DFT results

At the DFT-PBEsol level, TlSbGe2N4 (I-4) shows a density of 7.487 g/cm3, a ⟨dNN⟩ of 2.028 angstrom, a lattice constant a of 5.315 angstrom, a c-axis length of 8.281 angstrom and an avg. NN distance at the Sb site (4 neighbors) of 2.412 angstrom.
At the DFT-PBEsol level, ordered InGa0.5Al0.5S3 (R3) shows a density of 4.404 g/cm3, a ⟨dNN⟩ of 2.418 angstrom, a lattice constant a of 6.328 angstrom, a c-axis length of 16.92 angstrom and an avg. NN distance at the S site (4 neighbors) of 2.534 angstrom.
When Lu2Si2O7 (C2/m) is measured, the density is 6.1 g/cm³ (type C (monoclinic), powder, X-ray density) and a = 6.762, b = 8.835, c = 4.711 Å (293 K, X-ray diffraction, on the paper's own axes). At the DFT-PBE level, Lu2Si2O7 (C2/m) shows a density of 6.065 g/cm3, a ⟨dNN⟩ of 1.747 angstrom, a c-axis length of 4.775 angstrom and a conventional-cell β of 102.2 deg.
At the DFT-r2SCAN level, Au2BiScO4 (P-3m1) shows a density of 9.255 g/cm3, a ⟨dNN⟩ of 2.089 angstrom, a lattice constant a of 3.440 angstrom, a c-axis length of 12.46 angstrom and an avg. NN distance at the Sc site (6 neighbors) of 2.186 angstrom.
At the rev-vdW-DF2 level, Ge2Al2O5 (P-3m1) shows a density of 4.625 g/cm3, a ⟨dNN⟩ of 2.067 angstrom, a lattice constant a of 2.983 angstrom, a c-axis length of 13.01 angstrom and an avg. NN distance at the Al site (3 neighbors) of 1.840 angstrom.
At the DFT-r2SCAN level, ordered Ta0.5Nb0.5Sb (Cm) shows a density of 10.13 g/cm3, a ⟨dNN⟩ of 2.791 angstrom, a lattice constant a of 12.79 angstrom, a lattice parameter b of 3.716 angstrom, a c-axis length of 7.454 angstrom and a conventional-cell β of 106.9 deg.
According to DFT-PBE, Ba3ZrPbSnO9 (Amm2) has a density of 7.056 g/cm3, a ⟨dNN⟩ of 2.265 angstrom, a lattice constant a of 4.255 angstrom, a lattice parameter b of 5.988 angstrom, a c-axis length of 17.98 angstrom and an avg. NN distance at the Pb site (6 neighbors) of 2.163 angstrom.
At the DFT-PBEsol level, NbTi3O8 (P2/m) shows a density of 4.721 g/cm3, a ⟨dNN⟩ of 1.964 angstrom, a lattice constant a of 4.659 angstrom, a lattice parameter b of 2.951 angstrom, a c-axis length of 9.325 angstrom and a conventional-cell β of 90.56 deg.
At the DFT-PBEsol level, K2SrC2O6 (R-3m) shows a density of 2.921 g/cm3, a ⟨dNN⟩ of 1.685 angstrom, a lattice constant a of 5.442 angstrom, a c-axis length of 19.00 angstrom and an avg. NN distance at the Sr site (6 neighbors) of 2.453 angstrom.
In the lab, VN (Fm-3m) shows a density of 6.13 g/cm³ (298 K). At the DFT-PBEsol level, WC-type VN shows a density of 6.471 g/cm3, a ⟨dNN⟩ of 2.041 angstrom, a lattice constant a of 2.710 angstrom, a c-axis length of 2.621 angstrom and an avg. NN distance at the V site (6 neighbors) of 2.041 angstrom.
As measured, LiNO3 (R-3c) has a density of 2.38 g/cm³ (298 K) and a = 4.692, c = 15.215 Å (single crystal, single-crystal X-ray diffraction). At the DFT (LDA) level, LiNO3 (R-3c) shows a density of 2.629 g/cm3, a ⟨dNN⟩ of 1.409 angstrom, a lattice constant a of 4.590 angstrom, a c-axis length of 14.32 angstrom and an avg. NN distance at the Li site (6 neighbors) of 2.070 angstrom.
According to DFT-PBE, ZnSnN2 (R3m) has a density of 6.255 g/cm3, a ⟨dNN⟩ of 2.065 angstrom, a lattice constant a of 3.425 angstrom, a c-axis length of 16.63 angstrom and an average first-shell bond length around the Sn site of 2.036 angstrom.
At the DFT-r2SCAN level, Zr3CN2 (P-3m1) shows a density of 6.986 g/cm3 and a ⟨dNN⟩ of 2.297 angstrom.
According to DFT-PBE, Co3IrSi4 (R3) has a density of 8.589 g/cm3, a ⟨dNN⟩ of 2.345 angstrom, a lattice constant a of 6.403 angstrom, a c-axis length of 7.862 angstrom and an avg. NN distance at the Ir site (13 neighbors) of 2.622 angstrom.
At the DFT-PBEsol level, HfZr3Se8 (Cmmm) shows a density of 6.554 g/cm3, a ⟨dNN⟩ of 2.803 angstrom, a lattice constant a of 9.183 angstrom, a lattice parameter b of 13.04 angstrom, a c-axis length of 4.588 angstrom and an avg. NN distance at the Se site (4 neighbors) of 2.815 angstrom.
In the lab, PtS2 (P-3m1) shows a density of 7.66 g/cm³ (298 K). According to DFT-PBE, PtS2 (Fd-3m) has a density of 6.681 g/cm3, a ⟨dNN⟩ of 2.401 angstrom, a lattice constant a of 10.10 angstrom and an avg. NN distance at the Pt site (6 neighbors) of 2.401 angstrom.
As measured, SrZrO3 (Pnma) has a density of 5.48 g/cm³. At the DFT (LDA) level, SrZrO3 (Amm2) shows a density of 5.449 g/cm3, a ⟨dNN⟩ of 2.127 angstrom, a lattice constant a of 4.086 angstrom, a lattice parameter b of 5.778 angstrom, a c-axis length of 5.856 angstrom and an average first-shell bond length around the Sr site of 2.550 angstrom.
When AgCrSnS4 (spinel, Fd-3m) is measured, the density is 4.752 g/cm³ (X-ray density). According to DFT-PBEsol, AgCrSnS4 (P2/m) has a density of 4.802 g/cm3, a ⟨dNN⟩ of 2.465 angstrom, a lattice constant a of 6.257 angstrom, a lattice parameter b of 3.583 angstrom, a c-axis length of 6.276 angstrom and a conventional-cell β of 90.64 deg.
As measured, GaP (cubic -43m, F-43m) at ambient pressure has a density of 4130 kg/m³. At the rVV10 level, GaP (I4mm) (at a pressure of 1.5 GPa) shows a density of 4.496 g/cm3, a ⟨dNN⟩ of 2.401 angstrom and an avg. NN distance at the P site (3 neighbors) of 2.499 angstrom.
At the DFT-PBEsol level, MgIr2O4 (Fd-3m) shows a density of 9.673 g/cm3, a ⟨dNN⟩ of 2.051 angstrom, a lattice constant a of 8.659 angstrom and an avg. NN distance at the Ir site (6 neighbors) of 2.072 angstrom.
At the DFT-PBE level, Cu2FeH6 (Fm-3m) shows a density of 5.457 g/cm3, a ⟨dNN⟩ of 1.705 angstrom, a lattice constant a of 6.127 angstrom and an avg. NN distance at the Cu site (12 neighbors) of 2.167 angstrom.
According to DFT-r2SCAN, ScPt3B (Pm-3m) has a density of 14.04 g/cm3, a ⟨dNN⟩ of 2.291 angstrom, a lattice constant a of 4.232 angstrom and an avg. NN distance at the Pt site (2 neighbors) of 2.116 angstrom.
As measured, MnRh2Sn (Fm-3m) has a = 6.242 Å (diffraction). At the DFT-PBEsol level, full-Heusler MnRh2Sn shows a density of 10.55 g/cm3, a ⟨dNN⟩ of 2.687 angstrom, a lattice constant a of 6.205 angstrom and an avg. NN distance at the Sn site (8 neighbors) of 2.687 angstrom.
According to DFT-PBEsol, SrHf2W2S6 (P4/mmm) has a density of 7.874 g/cm3, a ⟨dNN⟩ of 2.505 angstrom, a lattice constant a of 4.798 angstrom, a c-axis length of 9.204 angstrom and an avg. NN distance at the Sr site (12 neighbors) of 3.300 angstrom.